DFT results

GGA-PBE gives the baddeleyite-type hafnium oxide(010) surface (slab thickness = 5.2 Å) (remark: doubtful: the cell's symmetry or starting geometry may have kept it from a lower structure) an ionization energy of 3.9 eV. GGA-PBEsol gives the (001) surface of rock-salt PbTe (Fm-3m) (16.1 Å film) an ionization energy of 4.6 eV. Experiment gives PbTe (Fm-3m) an ionisation energy of 4.9 eV (photoemission threshold). HSE06@PBE predicts that the ordered GaP₀.₅As₀.₅(112̄0) surface (P3m1) (slab thickness = 3.9 Å) has an ionization energy of 6.1 eV. r²SCAN gives the Ga₃AsSb₂(010) surface (Imm2) (slab thickness = 12.7 Å) an ionization energy of 4.8 eV. GGA-PBEsol predicts that the In₂NAs(112̄0) surface (R3m) (slab thickness = 3.9 Å) has an ionization energy of 5.3 eV. GGA-PBE predicts that the (0001) surface of SrCd2As2 (P-3m1) (22.0 Å film) has an ionization energy of 4.2 eV. HSE gives the ordered In₀.₇₅Ga₀.₂₅N(112̄0) surface (R3m) (slab thickness = 5.2 Å) an ionization energy of 5.7 eV. GGA-PBE gives the wurtzite gallium nitride(101̄0) surface (P6₃mc) (slab thickness = 8.4 Å) an ionization energy of 5.6 eV. In the lab, GaN (P63mc) shows an ionisation energy of 7.5 eV (p-type; sum of electron affinity and band gap). LAK gives the ordered In₀.₂₅Ga₀.₂₅Al₀.₅Sb(010) surface (Cm) (slab thickness = 8.8 Å) an ionization energy of 4.9 eV. DFT-LDA gives the (11-20) surface of Al2PAs (R3m) (6.0 Å film) an ionization energy of 5.5 eV. DFT-LDA predicts that a 2D sheet of 1T-PtSSe (2 ML) (remark: doubtful) has an ionization energy of 5.9 eV. DFT-LDA gives a 2D sheet of ordered In₀.₅Ga₀.₅Se (Pm) (2 ML) an ionization energy of 5.8 eV. GGA-PBEsol predicts that the ordered In₀.₇₅Al₀.₂₅P(112̄0) surface (P3m1) (slab thickness = 8.1 Å) has an ionization energy of 5.5 eV. BLYP+D3(BJ) predicts that the (001) surface plane of tin disulfide (SnS₂) (Fd3̄m) (slab thickness = 5.3 Å) has an ionization energy of 5.5 eV. Experimentally, SnS2 (2H polytype, hexagonal layered, P-3m1) has an ionisation energy of 6.44 eV (single crystal, (001) face, 300 K, XPS valence band and secondary electron cut-off). GGA-PBE gives the (112̄0) surface plane of lanthanum yttrium oxide (LaYO₃) (P3m1) (slab thickness = 7.6 Å) an ionization energy of 4.2 eV. r²SCAN gives the zinc-blende titanium carbide(110) surface (F4̄3m) (slab thickness = 8.3 Å) an ionization energy of 3.5 eV. PBE+D3(BJ) gives a sheet of ZrSSe (R3m) (2 layers) (remark: doubtful) an ionization energy of 6.1 eV. GGA-PBEsol predicts that the (110) surface of chalcopyrite CuGaSe2 (I-42d) (5.9 Å film) has an ionization energy of 5.3 eV. r²SCAN predicts that the (100) surface of perovskite NaSbO3 (Pnma) (11.0 Å film) has an ionization energy of 6.5 eV. optB88-vdW gives the (110) surface of zinc-blende HgSe (F-43m) (13.1 Å film) an ionization energy of 5.5 eV. Experimentally, HgSe (F-43m) has an ionisation energy of 5.8 eV (photoelectric threshold). GGA-PBEsol gives the ordered Hf₀.₅Zr₀.₅O₂(110) surface (I4₁/a) (slab thickness = 3.6 Å) an ionization energy of 6.1 eV. DFT-LDA predicts that the NaCl-type silver iodide(110) surface (slab thickness = 10.6 Å) has an ionization energy of 5.0 eV. r²SCAN predicts that the (110) surface of rock-salt SnTe (Fm-3m) (9.1 Å film) has an ionization energy of 4.6 eV. GGA-PBEsol predicts that the Ga₃ScAl₂N₆(101̄0) surface (P31m) (slab thickness = 9.7 Å) has an ionization energy of 6.0 eV.